Computed values

According to GFN1-xTB (tight binding), CuPt-ordered InAlP2 (space group R3m) has a volume per atom of 24 Å^3/atom.

At the r2SCAN level, S<sub>6</sub>SeSn<sub>4</sub>Te (space group C2) (superlattice with a 2 + 2 repeat) shows a volume per atom of 31 Å^3/atom.

According to PET-OMAD-S (machine-learned potential), AlAsGaSb (space group Pm) (superlattice with a 2 + 2 repeat) has a volume per atom of 26 Å^3/atom.

At the MACE-MPA-0 (machine-learned potential) level, CoNiTe<sub>4</sub> (space group P-3m1) (superlattice with a 2 + 2 repeat) shows a volume per atom of 23 Å^3/atom.

At the PET-OMat-S (machine-learned potential) level, In6N2P2SbAs (space group P3m1) (1 + 1 superlattice) shows a volume per atom of 25 Å^3/atom.

At the PBE level, CoCu<sub>2</sub>Sn (space group Cmcm) shows a volume per atom of 14 Å^3/atom.

According to PBE, CdHgS<sub>3</sub>Zn (space group P3m1) has a volume per atom of 25 Å^3/atom.

At the LDA level, GePbPd<sub>2</sub> (space group Pmn2<sub>1</sub>) shows a volume per atom of 18 Å^3/atom.

According to revPBE, P<sub>2</sub>ReW (space group Pmm2) has a volume per atom of 15 Å^3/atom.

At the MACE-MPA-0 (machine-learned potential) level, O<sub>6</sub>SSeSr<sub>2</sub> (space group P-1) (superlattice with a 2 + 2 repeat) shows a volume per atom of 16 Å^3/atom.

According to optB88-vdW, AsGa<sub>2</sub>N (space group Pmn2<sub>1</sub>) has a volume per atom of 17 Å^3/atom.

At the PBE level, ClFZr (space group P6<sub>3</sub>/mmc) shows a volume per atom of 23 Å^3/atom.

According to SevenNet-l3i5 (machine-learned potential), ScTaRu2 (space group Fm-3m) has a volume per atom of 16 Å^3/atom.

According to PET-OMat-S (machine-learned potential), ordered CdS<sub>0.5</sub>Se<sub>0.5</sub> (space group C2/m) has a volume per atom of 22 Å^3/atom.

According to EAM (force field), FePdNiPt (space group P4/mmm) (1 + 1 superlattice) has a volume per atom of 13 Å^3/atom.

At the r2SCAN level, LiSc (space group P4/nmm) (superlattice with a 4 + 4 repeat) shows a volume per atom of 23 Å^3/atom.

According to PET-MAD-S 1.6 (machine-learned potential), H<sub>4</sub>HfSn (space group R-3m) has a volume per atom of 11 Å^3/atom.

According to RPBE, fcc calcium metal (space group Fm-3m) has a volume per atom of 42 Å^3/atom. Measurements on it find a volume of 43.93 Å³/atom (298 K, diffraction).

According to PBE, metallic silver has a volume per atom of 18 Å^3/atom. When Ag (Fm-3m) is measured, the volume is 17.05 Å³/atom (293 K, diffraction).

At the SevenNet-l3i5 (machine-learned potential) level, InGaAl2P4 (space group R3m) (2 + 2 superlattice) shows a volume per atom of 22 Å^3/atom.

According to EAM (force field), Co<sub>2</sub>Fe<sub>2</sub>NiPd (space group P3m1) (superlattice with a 2 + 2 repeat) has a volume per atom of 12 Å^3/atom.

According to PET-OMat-S (machine-learned potential), W2N (space group R-3m) has a volume per atom of 12 Å^3/atom.

At the PBE level, zinc-blende Si<sub>0.5</sub>Ge<sub>0.5</sub> shows a volume per atom of 22 Å^3/atom.

At the MACE-MPA-0 (machine-learned potential) level, GeHg<sub>2</sub>N<sub>4</sub>Si (space group P3m1) (superlattice with a 1 + 1 repeat) shows a volume per atom of 13 Å^3/atom.